Calculations on cubic strontium selenide (SrSe) (Fm-3m) (on the lattice of SrTe) with DFT (PBEsol) yield a static dielectric constant of 20.4. In the lab, unstrained SrSe (Fm-3m) shows a static permittivity of 8.5.
Calculations on anatase (titanium dioxide) with DFT-LDA yield a static dielectric constant of 43.2. Experiment gives it a static permittivity of 31 (anatase, 298 K, at 1 MHz).
With DFT (PBEsol), we obtain for CaMgTe2 (P3m1) (+2.4% biaxial strain in the (0001) plane) a static dielectric constant of 7.7.
Calculations on rhombohedral YScIn2N4 (R-3m) (-3% uniaxial strain along [11-20]) with DFT (r2SCAN) yield a static dielectric constant of 42.1.
With DFT (r2SCAN), we obtain for K2NaAlF6 (Fm-3m) a static dielectric constant of 6.1.
With DFT (PBEsol), we obtain for trigonal Sc2InGaO6 (P-3m1) a static dielectric constant of 26.0.
Calculations on spinel cadmium thioaluminate with DFT (PBEsol) yield a static dielectric constant of 11.1.
Calculations on YScAlN3 (P3m1) with DFT (PBE) yield a static dielectric constant of 45.0.
Calculations on cubic Mg3ZnO4 (Pm-3m) (+2.4% uniaxial strain along [111]) with DFT (PBEsol) yield a static dielectric constant of 13.6.
Calculations on CsCl-type rubidium iodide (Pm-3m) (at 1 GPa) with DFT (PBE) yield a static dielectric constant of 7.6. In the lab, RbI (Fm-3m) at ambient pressure shows a static permittivity of 5 (at 2 MHz).
With DFT (PBE), we obtain for rutile-type zinc fluoride (+0.75% shear strain between [001] and [100]) a static dielectric constant of 8.6.
Calculations on NaNbSe2 (P63/mmc) with DFT (PBEsol) (remark: doubtful) yield a static dielectric constant of 14.6.
With DFT (PBEsol), we obtain for tetragonal InGa3Al2P6 (P-4m2) a static dielectric constant of 12.3.
Calculations on WS2 (P63/mmc) (+1.5% uniaxial strain along [1-100], other dimensions held) with PBE+D3(BJ) yield a static dielectric constant of 11.7.
With DFT (PBEsol), we obtain for LiHS (Ama2) (+2.25% shear strain between [001] and [010]) a static dielectric constant of 5.4.
Calculations on rhombohedral InGa3AlP5 (R3m) (+2.25% biaxial strain in the (0001) plane, other dimensions held) with DFT (r2SCAN) yield a static dielectric constant of 11.8.